Calculated properties

When BaTiSi3O9 (P-6c2) is calculated with r2SCAN, the net magnetic moment μ is 0.00 μB/atom. We ran r2SCAN+rVV10 on NaLu3C (P-3m1) and found that its largest local moment is 0.32 Bohr magnetons, its saturation magnetic polarisation J_s is 0.00 T, its spin polarization ratio at the Fermi energy (absolute value) is 0.0 % and its magnetic energy difference ΔE = E_other − E_FM (lowest-energy other order) is -1 meV per magnetic atom. We ran r2SCAN on Si: the Si(001) surface with 4 O and 1 H added, structure 8cf40d and found that its E − E_start is -0.19 eV. When ⅔ Br + ⅓ Cl on the Si face of 3C-SiC(111) at −2.5% strain is calculated with PBEsol (remark: counted from the hydrogen-terminated face), the induced surface stress Δσ_s is -9.76 N/m. We ran r2SCAN+rVV10 on Cd3S2F2 (P4_2/nmc) and found that its enthalpy of formation is -1.50 eV atom⁻¹. When CaHf(BO3)2 (R-3) is calculated with a hybrid's calculation of manganese's light (HSE06 ΔSCF on r2SCAN+U's structure, scaled to measurement), the photon energy of Mn(II) emission is 2.34 eV. We ran r2SCAN on Pt15Ag4Ge5 (P-1) and found that its net magnetic moment μ is 0.00 μB/atom. We ran an optimally tuned hybrid (PBE-based, with a spin-orbit correction) on Ca4CdO5 (I4/m) and found that its calculated lowest direct band gap minus fundamental band gap from the optimally tuned hybrid is 0.40 eV. When orthorhombic BeSiN2 (Pna21) is calculated with r2SCAN+rVV10, the net magnetic moment μ is 0.00 μB/atom. When SnTaSe2 (P-6m2) is calculated with r2SCAN, the volume is 23.6 Å³/atom. We ran r2SCAN on Ti4NbGe3 (P-31m) and found that its enthalpy of formation is -0.71 eV atom⁻¹. When chalcopyrite ZnSnAs2 (I-42d) is calculated with HSE06+D3, the enthalpy of formation is -0.22 eV atom⁻¹. Experimentally, it has a formation enthalpy of -58.6 kJ/mol. We ran PBE on a (001) slab of BaIr2Al2 (P4/nmm) and found that its surface energy σ is 0.91 J m⁻². We ran r2SCAN on KLaO2 (R-3m) and found that its volume is 18.6 Å³/atom. In the lab, it shows a volume of 18.49 Å³/atom (diffraction). When NiAs-type MgPo (P6_3/mmc) is calculated with HSE06, the calculated minimum direct band gap is 0.92 eV. When CaCo2Si2 (I4/mmm) is calculated with PBE, the enthalpy of formation is -0.62 eV atom⁻¹. When NaGe3P3 (Pmc2_1) is calculated with r2SCAN, the enthalpy of formation is -0.22 eV atom⁻¹. When EuSiF (R-3m) (U: 5, valence: 2) is calculated with r2SCAN+U, with Eu²⁺ and U = 5 eV, the energy position of the topmost occupied 4f state from r²SCAN+U is -1.5 eV and the position of the lowest unoccupied 4f level (r2SCAN+U) is 9.0 eV. We ran VASP (PBEsol, Makov-Payne) on C in Al18Ga30N48 at −0.5% strain and found that its energy depth of the (+/−) defect level is -0.280 eV, its effective correlation energy U_eff is 0.639 eV and its photoionization energy is 0.958 eV. When NV⁻ in diamond, 2.2% ¹³C is calculated with VASP (PBE) and PyCCE, the average number of nuclear-spin memories per center is 0.651, the inhomogeneous dephasing time T_2* is 1.33 µs and the spin-echo decoherence time T2 is 0.462 ms. When Te2Br (P4/nmm) is calculated with r2SCAN+rVV10, the E_exf per unit area is 13.7 meV/Å². When PrPtP (P-6m2) is calculated with r2SCAN, the volume is 20.7 Å³/atom. We ran r2SCAN+rVV10 on EuPb2As2 (P-3m1) and found that its enthalpy of formation is -0.69 eV atom⁻¹. We ran r2SCAN on Cs3MgH5 (P4/mmm) and found that its enthalpy of formation is -0.30 eV atom⁻¹. We ran r2SCAN+rVV10 on Li2ThBi2 (P-3m1) and found that its ρ is 7.82 g/cc, its energy relative to the most stable decomposition products is 6 meV per atom and its cohesive energy of the solid is 3.66 eV atom⁻¹. We ran HSE06 on Bi5NbO8(AsO4)2 (P2) and found that its calculated bandgap energy is 2.38 eV. When Pb3TiO6 (R3) is calculated with rev-vdW-DF2, the calculated minimum direct band gap is 1.27 eV. We ran r2SCAN on RbPd2Ge2 (I4/mmm) and found that its ρ is 6.03 g/cc, its energy relative to the most stable decomposition products is 62 meV per atom, its cohesive energy of the solid is 3.70 eV atom⁻¹ and its electronic DOS g(E_F) is 0.43 per eV per atom. We ran r2SCAN on Gd3Pd7P4 (C2/m) and found that its ρ is 9.43 g/cc, its energy relative to the most stable decomposition products is 10 meV per atom, its cohesive energy of the solid is 4.92 eV atom⁻¹ and its electronic DOS g(E_F) is 0.56 per eV per atom. When a 6 µm 4H-BP drift layer doped at 2×10¹⁵ cm⁻³ is calculated with PBEsol, the energy of formation from the binary constituents is 2.0 meV per atom. We ran PBE on K2Cu3Se3 (P4/nmm) and found that its ρ is 4.60 g/cc, its energy relative to the most stable decomposition products is 52 meV per atom, its cohesive energy of the solid is 3.07 eV atom⁻¹ and its electronic DOS g(E_F) is 0.52 per eV per atom. We ran VASP (PBE+U) on Ca in a 800 nm thick Ga21In15N36 layer doped to 4 × 10¹⁷ cm⁻³ and found that its defect level (VBM = 0) is 0.4558 eV, its log10(τ_SRH) is -5.56 s and its open-circuit potential is 1.49 V.